When Li3N (P6/mmm) is calculated with HSEsol, the lattice constant a is 3.576 Å and the lattice constant c is 3.825 Å. When it is measured, a = 3.652, c = 3.866 Å (hexagonal).
We ran rev-vdW-DF2 on KO6Te2Y (Pnma) and found that its formation energy is -2.00 eV per atom.
We ran DFT (PBE) on Os2Si3 (Pbcn) and found that its formation energy is -0.44 eV per atom. As measured, it has a formation enthalpy of -49.5 kcal/mol, or -0.429 eV/atom (298 K).
We ran r²SCAN+rVV10, corrected for spin-orbit coupling on BiSbSe2Te (R3m) and found that its formation energy is -0.27 eV per atom.
When K2Mn(SO4)2·2H2O (P-1) is calculated with SCAN, the volume is 11.6 Å³ per atom. Experimentally, K2Mn(SO4)2·2H2O (P-1) has a volume of 11.94 Å³/atom (diffraction).
We ran r2SCAN meta-GGA on α-CsCl (Pm-3m) (on the r2SCAN+rVV10 structure) and found that its electronic permittivity is 2.77. Measurements on it find an electronic permittivity of 2.6 (table mostly at 300 K).
When filled skutterudite Fe4P12Pr is calculated with r²SCAN0 (remark: 4f moments left out), the net magnetic moment is 0.03 μB per atom.
We ran DFT (PBE) on thallium mercury telluride (Tl2Hg3Te4) (C2/c) and found that its lattice constant a is 13.275 Å, its lattice constant b is 7.441 Å, its lattice constant c is 14.571 Å and its cell angle β is 117.39 degrees.